Computed values

Cs2SO4 (Pnma) by r²SCAN → highest phonon at Γ with LO-TO splitting 1138 cm⁻¹
Li2In2GeS6 (No. 9), on the r2SCAN structure by G0W0 and the Bethe-Salpeter equation, for the lowest exciton, which may be dark or indirect → computed optical gap 3.53 eV; vs measured: band gap = 3.45 eV (powder)
rutile FeF2 (P42/mnm) by HSE06+D3 (remark: D3 may have made this false) → elastic constant C33 177 GPa, elastic constant C44 35.3 GPa, elastic constant C66 84.1 GPa; vs measured: C33 = 173.2 GPa (298 K)
type-II clathrate Na3Si17 by PBE+D3 → longitudinal speed of sound 7.80 km/s, transverse speed of sound 4.40 km/s, Debye temperature 541 K; vs measured: Debye temperature = 575 K (type-II clathrate, calorimetric, heat capacity)
C14 TiMn2 by PBE → net magnetic moment 0.00 μB/atom
Ca4LaO(BO3)3 (lanthanum calcium oxyborate) (No. 8) by vdW-DF2 → formation energy -3.32 eV/atom
Ca2Fe2O5 (dicalcium ferrite) (No. 62) by vdW-DF3-opt2 → elastic constant C33 199 GPa, elastic constant C44 59.6 GPa, elastic constant C66 57.2 GPa
SrB4O7 (strontium tetraborate) (No. 31) by HSE06+D3 → computed band gap 9.32 eV; vs measured: optical gap = 10.33 eV (orthorhombic Pmn21, optical absorption edge)